compound, space group, system, experiment, functional, remark, result
KYHfTiO6, F-43m, under an applied pressure of 4 GPa, -, hybrid DFT (HSE06), -, calculated Eg^dir 3.854 eV; hole conductivity effective mass (directional harmonic mean) 1.126 m_0
BeZnSeTe, Pmm2, -3% equibiaxial strain in (010), -, GW (G0W0 from HSE06), -, calculated Eg^dir 2.342 eV
calcium potassium selenide (CaK2Se2), P-3m1, +0.8% equibiaxial strain in (10-10), -, DFT-LDA, -, calculated Eg^dir 2.284 eV
strontium lanthanum hafnium oxide (SrLa2HfO6), R-3, -, -, LAK, -, calculated Eg^dir 4.828 eV
Ga5AlP4As2, Cm, -, -, TPSS, -, calculated Eg^dir 1.464 eV
Cs2SeS2, Cmc21, -, -, M06-2X, -, calculated Eg^dir 4.441 eV
barium strontium magnesium oxide (BaSr2Mg3O6), C2, "[100], [010] shear strain component = +1.5%", -, HSE12s, -, calculated Eg^dir 5.053 eV; hole conductivity effective mass (directional harmonic mean) 2.812 m_0
Al2Se3S2, Cm, on the lattice of In2Se3S2, -, HSE06+D3(BJ), -, calculated Eg^dir 2.272 eV
barium zirconium nitride (BaZrN2), R-3m, -, "BaZrN2 (P4/nmm): smallest direct gap = 1.99 eV (298 K, diffuse reflectance)", HISS, doubtful, calculated Eg^dir 1.194 eV
Pb4CdSe2Te3, R3m, -, -, M06-HF, -, calculated Eg^dir 6.082 eV
K2FeO2F4, C2/m, -, -, vdW-DF3-opt2, -, calculated Eg^dir 0.781 eV
C4H11NO2S, Pmn21, -, -, r²SCAN+D3(BJ), -, calculated Eg^dir 6.951 eV
magnesium telluride (MgTe), P42/mnm, -1% uniaxial deformation along [100], unstrained MgTe (F-43m): band gap = 3.6 eV, RS-DDH, -, calculated Eg^dir 3.590 eV; optical transition energy (median) 6.163 eV
phosphorus trioxide (P2O3), Cmc21, -, -, DD-PBE0, -, calculated Eg^dir 6.831 eV
Cd3Zn5S6Te2, P3m1, "biaxially strained by +1.6% in the (0001) plane, cell otherwise fixed", -, DFT (PBEsol), -, calculated Eg^dir 0.243 eV
SnHf2S2Se4, P3m1, -, -, DFT-LDA, -, calculated Eg^dir 1.185 eV
C3S8, P-1, -, -, HISS, -, calculated Eg^dir 3.026 eV
tungsten trioxide (WO3), Pbcn, "+3.6% [001] uniaxial strain, lateral dimensions fixed", "unstrained WO3 (P21/c): smallest direct gap = 3.5 eV (direct optical gap, photoelectrochemical)", hybrid DFT (HSE06), -, calculated Eg^dir 2.849 eV; hole conductivity effective mass (directional harmonic mean) 1.648 m_0
Hf2Ti2SnS10, C2/m, at 6 GPa, -, HSE06+D3(BJ), -, calculated Eg^dir 0.956 eV
YGaB2O6, R-3, -, -, HSE12s, -, calculated Eg^dir 7.592 eV; hole conductivity effective mass (directional harmonic mean) 2.184 m_0
CuInSi2O6, R3, -, -, DFT (PBEsol), -, calculated Eg^dir 0.476 eV
ordered CaS0.8Se0.2, C2/m, "[001], [010] shear strain component = +0.75%", -, hybrid DFT (HSE06), -, calculated Eg^dir 3.747 eV; E_strain 0.195 meV atom⁻¹; τ_shear 0.346 GPa
Mg2GeS4, P-3m1, on the lattice of Mg2SiS4, -, hybrid DFT (HSE06), -, calculated Eg^dir 2.871 eV
cesium uranyl chloride (Cs2UO2Cl4), C2/m, +2.25% equibiaxial strain in (001), -, DD-RSH-CAM, -, calculated Eg^dir 7.139 eV
lanthanum yttrium aluminum oxide (La4Y3AlO12), P-1, -, -, hybrid DFT (HSE06), -, calculated Eg^dir 6.027 eV
Li5PTe, P4/mmm, keeping the Li5PSe lattice, -, OFR2, -, calculated Eg^dir 1.903 eV
K2NiF4-type calcium orthogermanate, -, "biaxially strained by +1.5% in the (100) plane, cell otherwise fixed", -, DFT (PBEsol), -, calculated Eg^dir 3.427 eV
PdGeS, Pca21, +0.75% equibiaxial strain in (010), -, hybrid DFT (HSE06), -, calculated Eg^dir 0.906 eV; optical transition energy (median) 2.958 eV; E_strain 1.540 meV atom⁻¹; average in-plane stress (tensile positive) 1.982 GPa
Sn4ZnSeTe4, R3m, keeping the Pb4ZnSeTe4 lattice, -, hybrid DFT (HSE06), "doubtful: a control may not isolate what it is meant to, or may not be quite as described", calculated Eg^dir 0.776 eV
strontium zinc oxide (SrZnO2), R-3m, -1% equibiaxial strain in (10-10), "SrZnO2 (Pnma): band gap = 3.95 eV (nanostructure, optical absorption edge)", DFT (PBEsol), -, calculated Eg^dir 2.972 eV
SrPbOSe2, Pnma, -, -, DFT (PBEsol), doubtful: the gap is so narrow that the bands may be crossed or inverted, calculated Eg^dir 0.141 eV
C5H4N2O2, P21/m, -, -, DFT-LDA, -, calculated Eg^dir 2.639 eV